DFT results

PET-MAD-S 1.6+D3(BJ) (machine-learned potential) predicts that Sn3S2Se4 (R3, No. 146) has an elastic tensor component C44 of 9.93 GPa and a Voigt-Reuss-Hill Poisson ratio ν_VRH of 0.274.

HSE06 predicts that a sheet of Ge2SbAlS5 (+1.6% biaxial strain in its plane) has a calculated VBM–CBM gap of 1.00 eV.

revPBE gives LaAgO3 (Pm-3m, No. 221) a heat of formation of -1.39 eV per atom.

PBEsol gives PbSiS3 (R3c) a calculated VBM–CBM gap of 1.38 eV.

Measurements on unstrained AlBO3 (R-3c) find a = 4.464, c = 13.745 Å (diffraction). PBEsol predicts that calcite-type AlBO3 (R-3c) (-1.5% biaxial strain in the (0001) plane) has a lattice parameter a of 4.410 Å, a length of lattice vector c of 13.85 Å, a crystal density of 3.665 g/cm³, a mean nearest-neighbor separation of 1.482 Å, a minimum distance from Al to its nearest neighbors of 1.908 Å and a longest Al–neighbour distance in the first coordination sphere of 1.908 Å.

HSE06 gives ScMnO3 (R-3c, No. 167) a calculated VBM–CBM gap of 0.00 eV.

PBE predicts that ScFeGe (P-62m, No. 189) (-1.6% axial strain in the [0001] direction) has a mean ε_trans of 0.496 %.

PBE+D3(BJ) gives In2Ga2SSe3 (P3m1) a V/N of 26.2 Å3/atom.

PET-OMat-S (machine-learned potential) predicts that ZnSnN2 (P-4m2) has an elastic tensor component C44 of 94.27 GPa, a Voigt-Reuss-Hill Poisson ratio ν_VRH of 0.281, a polycrystalline longitudinal sound velocity of 5.950 km/s, a polycrystalline shear wave velocity of 3.283 km/s and a Debye characteristic temperature from elastic data of 452.8 K.

r2SCAN gives In2AlAs3 (P3m1, No. 156) a bulk modulus B_0 of 64 GPa.

SevenNet-l3i5 (machine-learned potential) gives Ag3NO4 (P-43n, No. 218) a softest optical mode frequency at q = 0 (negative if unstable) of -72.60 cm-1.

PBE gives PdNiSi2 (Pmc21, No. 26) a DOS within ~0.2 eV of E_F of 0.277 states/eV per atom.

LDA predicts that LaLuO3 (P3m1, No. 156) has an orientationally averaged effective hole mass (harmonic average) of 1.155 mₑ.

PET-OMat-S (machine-learned potential) predicts that Tl2BiSbTe4 (C2/m, No. 12) (remark: without LO-TO splitting) has a highest-frequency Γ mode without LO–TO splitting of 122 cm-1.

Experiment gives Sr2MnMoO6 (P21/c) a = 5.667, b = 5.654 Å (295 K, neutron powder diffraction, on the paper's own axes). PBE+U predicts that Sr2MnMoO6 (P21/c, No. 14) has a lattice parameter a of 5.715 Å, a b of 5.749 Å, a length of lattice vector c of 9.884 Å and a conventional unit-cell parameter β of 125.2 degrees.

PBE gives W2GeSi3 (Cm) (-3.6% biaxial strain in the (001) plane) a V/N of 13.4 Å3/atom.